{"formula": "rock-salt potassium iodide", "case": "(001) surface, 7.2 Å thick film", "xc": "DFT-PBE", "surface energy [J/m²]": 0.08, "expt.": "surface energy = 0.139 J/m² ((001) face, extrapolated to 0 K, cleavage or contact angle)"}
{"formula": "alpha-sodium trioxovanadate(V)", "case": "(001) surface, 5.5 Å thick film", "xc": "DFT-PBEsol", "computed band gap [eV]": 3.26, "expt.": "bulk NaVO3 (C2/c): band gap = 3.1 eV (powder, 295 K, diffuse reflectance)"}
{"formula": "CoNi2Si6", "sg": "Immm", "case": "(001) surface, 11.3 Å thick film", "xc": "DFT-PBEsol", "work function [eV]": 4.91}
{"formula": "In2GaAl2Sb5", "sg": "Cm", "case": "Ge substituting for Al (site 1 of 2), 1 in 6", "xc": "DFT-r2SCAN", "remark": "doubtful: it includes the strain energy of another functional's geometry", "substitution energy [eV]": 1.15}
{"formula": "CdSb-type zinc monoarsenide", "case": "(001) surface, 3.8 Å thick film", "xc": "PBE+D3", "computed smallest direct gap [eV]": 1.427}
{"formula": "Sn2GeSi", "sg": "R3m", "case": "(11-20) surface, 4.3-Å-thick slab passivated with hydrogen", "xc": "PET-OMAD-S (machine-learned potential)", "surface energy relative to the bulk and H2 molecules [J/m²]": 0.341}
{"formula": "Cr3Ga", "sg": "Pm-3n", "case": "vanadium on the Cr site, 1 out of 24", "xc": "DFT-PBEsol", "density of states within about 0.4 eV of the Fermi level [states/eV per atom]": 0.640}
{"formula": "rhombohedral bismuth", "sg": "R-3m", "case": "(10-11) surface, 7.6 Å thick film", "xc": "DFT-PBEsol", "remark": "doubtful", "density of states within about 0.2 eV of the Fermi level [states/eV per atom]": 0.181}
{"formula": "LiTi3S6", "sg": "P-3m1", "case": "Se(S) (site 2 of 3), 1 out of 18", "xc": "PBE+D3(BJ)", "remark": "doubtful", "density of states within about 0.4 eV of the Fermi level [states/eV per atom]": 0.359}
{"formula": "CdZn4S3Te2", "sg": "R3m", "xc": "DFT-PBE", "lattice constant a [Å]": 4.131, "lattice constant c [Å]": 50.71, "density [g/cm³]": 4.821, "mean distance to the nearest neighbour [Å]": 2.433, "shortest distance between two atoms [Å]": 2.336}
{"formula": "spinel CdCr2S4", "sg": "Fd-3m", "case": "Co substituting for Cr, 25% Co", "xc": "DFT-HSE06", "net spin moment of the cell [μB]": 9, "largest spin moment on one atom [μB]": 3.077}
{"formula": "TaNb3N4O4", "sg": "Cm", "xc": "DFT-PBEsol", "remark": "doubtful", "mean electron effective mass [electron masses]": 0.88}
{"formula": "NaLiCl2", "sg": "P4/mmm", "xc": "PET-OMAD-S+D3(BJ) (machine-learned potential)", "lowest optical phonon at the zone centre (negative if imaginary) [cm⁻¹]": 84.82}
{"formula": "MoSiC2", "sg": "P63mc", "xc": "DFT-PBEsol", "formation energy [eV per atom]": 0.29}
{"formula": "LaB2C2", "sg": "C2/m", "case": "neutral B(i), 30 atoms per supercell, pure elements as reference", "xc": "DFT-PBE", "formation energy [eV]": 1.57}
{"formula": "silver(I) carbonate", "sg": "P21/m", "case": "(001) surface, 5.0 Å thick film", "xc": "LAK", "electron affinity [eV]": 4.26}
{"formula": "LaPtGe", "sg": "I41md", "case": "(110) surface, 4.6 Å thick film", "xc": "DFT-PBEsol", "work function [eV]": 3.13}
{"formula": "Fe3NiB4", "sg": "Pm", "xc": "DFT-PBEsol", "density of states within about 0.4 eV of the Fermi level [states/eV per atom]": 0.653, "spin polarisation near the Fermi level [%]": -50.41, "largest spin moment on one atom [μB]": 0.895}
{"formula": "Sb2Se3", "case": "I substituting for Se (site 1 of 3) in a sheet, 8.33% I", "xc": "DFT (LDA)", "remark": "doubtful", "net spin moment of the cell [μB]": 0.333, "largest spin moment on one atom [μB]": 0.086}
{"formula": "NiSb2O4", "sg": "P42/mbc", "case": "neutral O interstitial, 28-atom cell, from the pure elements", "xc": "DFT-PBE", "remark": "not the ground state", "formation energy [eV]": -0.18}
{"formula": "chalcopyrite silver indium diselenide", "case": "(110) surface, 8.6 Å thick film", "xc": "DFT-PBEsol", "electron affinity [eV]": 4.56}
{"formula": "Mg2SiGeO6", "sg": "Cm", "xc": "DFT-r2SCAN", "remark": "doubtful: it includes the strain energy of another functional's geometry", "energy of mixing from MgSiO3 and MgGeO3 in the C2/m structure [meV/atom]": 12.03}
{"formula": "β-MgCl2", "sg": "P-3m1", "case": "sheet, 1 layer", "xc": "DFT (LDA)", "hole mass (harmonic mean over directions) [m_e]": 0.917}
{"formula": "CsAsSe2", "sg": "P21/c", "case": "neutral V(As) (site 1 of 2), 32-atom supercell", "xc": "PBEsol+D3", "computed widest gap near the Fermi level [eV]": 0.738, "computed gap between filled and empty levels [eV]": 0.000}